First-principles data

ScBN2 [R3m], on the lattice of InBN2
functional: DFT (PBEsol)
mean electron effective mass: 1.48 electron masses

hexagonal ordered W$_{0.5}$Mo$_{0.5}$S$_{2}$ [P$\bar{6}$m2]
functional: LDA+SOC
mean electron effective mass: 0.52 electron masses

monoclinic ordered CuIn$_{0.5}$Ga$_{0.5}$O$_{2}$ [P2/m]
functional: DFT-LDA
mean electron effective mass: 0.49 electron masses

monoclinic Cd$_{2}$Zn$_{4}$S$_{3}$Te$_{3}$ [Cm], +1% (001) biaxial strain
functional: r²SCAN+D3(BJ)-ATM
mean electron effective mass: 0.14 electron masses

monoclinic Ge$_{2}$SiN$_{4}$ [Cc], -0.5% (001) biaxial strain
functional: PBE+D3(BJ)
mean electron effective mass: 0.30 electron masses

Cd2SeTe [Cm], -1% biaxial strain in the (001) plane
functional: DFT (PBEsol)
remark: doubtful: the gap is so narrow that the bands may be inverted
mean electron effective mass: 0.05 electron masses

MgZn3S4 [Pm]
functional: vdW-DF-C09
mean electron effective mass: 0.19 electron masses

monoclinic PbGe$_{2}$SiO$_{8}$ [P2], at the lattice parameters of SnGe$_{2}$SiO$_{8}$
functional: SCAN
mean electron effective mass: 0.22 electron masses

Ca3SnTi2O9 [Cmmm]
functional: LDA+U
mean electron effective mass: 1.18 electron masses

monoclinic ordered Zr$_{0.25}$Ti$_{0.75}$O$_{2}$ [P2/m], +1.5% (100) biaxial strain
functional: DFT (PBEsol)
remark: doubtful
mean electron effective mass: 0.93 electron masses

GeBiSbTe₄, nanosheet, strained -0.5% along both in-plane axes
functional: WC
mean electron effective mass: 0.09 electron masses

monoclinic lanthanum lutetium oxide (LaLuO$_{3}$) [C2/m], uniaxial ε_[100] = +2%, ε$_{⊥}$ = 0
functional: r2SCAN meta-GGA
mean electron effective mass: 1.28 electron masses

trigonal ZrPtS$_{4}$ [P$\bar{3}$m1]
functional: rev-vdW-DF2
mean electron effective mass: 0.54 electron masses

hexagonal ordered W$_{0.5}$Mo$_{0.5}$Te$_{2}$ [P$\bar{6}$m2]
functional: GLLB-SC
mean electron effective mass: 0.47 electron masses

monoclinic ordered Cd$_{0.6}$Zn$_{0.4}$S$_{0.6}$Se$_{0.4}$ [Cm], uniaxial ε_[001] = +2.25%, ε$_{⊥}$ = 0
functional: r2SCAN meta-GGA
mean electron effective mass: 0.14 electron masses

K2TaSbO6 [P4/mmm]
functional: DFT (PBEsol)
mean electron effective mass: 0.23 electron masses

MgZn2O3 [P63mc], at 3 GPa
functional: r2SCAN meta-GGA
mean electron effective mass: 0.26 electron masses

trigonal Cd$_{5}$PbS$_{5}$Se [P3m1], under 0.5 GPa
functional: r2SCAN meta-GGA
mean electron effective mass: 0.26 electron masses

monoclinic ordered CdS$_{0.5}$Se$_{0.5}$ [Pm]
functional: DFT-LDA
mean electron effective mass: 0.07 electron masses

wurtzite gallium(III) arsenide
functional: DFT-LDA
mean electron effective mass: 0.03 electron masses
measured: GaAs (F-43m): electron mass = 0.07 m_e (300 K)

trigonal ordered W$_{0.75}$Mo$_{0.25}$S$_{1.75}$Se$_{0.25}$ [P3m1], uniaxial ε_[1$\bar{1}$00] = -1.5%, ε$_{⊥}$ = 0
functional: PBE+D3(BJ)
remark: doubtful
mean electron effective mass: 0.56 electron masses

bismuth(III) telluride (Bi$_{2}$Te$_{3}$), freestanding sheet
functional: DFT (PBE)
mean electron effective mass: 0.09 electron masses

OsSbSe [P21/c], +2.4% biaxial strain in the (001) plane
functional: DFT (PBEsol)
remark: doubtful
mean electron effective mass: 0.60 electron masses

BiSbSeTe2, sheet
functional: r2SCAN meta-GGA
mean electron effective mass: 0.11 electron masses

monoclinic ordered Ge$_{0.5}$Si$_{2.5}$N$_{4}$ [Pm]
functional: DFT (PBEsol)
mean electron effective mass: 0.47 electron masses

triclinic Bi$_{3}$AsO$_{7}$ [P$\bar{1}$], +1% (001) biaxial strain
functional: DFT (PBE)
mean electron effective mass: 0.90 electron masses

tetragonal ordered PbHf$_{0.5}$Ti$_{0.5}$O$_{3}$ [P4mm], +0.75% (100) biaxial strain
functional: DFT (PBE)
remark: doubtful
mean electron effective mass: 0.62 electron masses

Ge2Sc2Se5 [P-3m1]
functional: DFT-LDA
mean electron effective mass: 0.23 electron masses

orthorhombic Sr$_{3}$Sb$_{4}$ [Fdd2]
functional: r2SCAN meta-GGA
mean electron effective mass: 0.25 electron masses

cubic STO [Pm$\bar{3}$m]
functional: r2SCAN meta-GGA
mean electron effective mass: 0.62 electron masses
measured: electron mass = 1.5 mₑ (a cyclotron mass, at a low temperature, by quantum oscillations, on electron-doped single crystals)

Ta2O5 [C2/m]
functional: PBE+U
mean electron effective mass: 0.43 electron masses

BaCu2O2 [I41/amd], -1.5% biaxial strain in the (100) plane
functional: LDA+U
mean electron effective mass: 0.34 electron masses